Calculated properties

When GaNiIrAl in F-43m is calculated with PET-OMat-S (machine-learned potential), the volume is 13 Å³/atom.
When CdF2 in Pnma is calculated with DFT (r2SCAN), the volume is 12 Å³/atom. In the lab, CdF2 (Fm-3m) shows a volume of 13.03 Å³/atom (diffraction).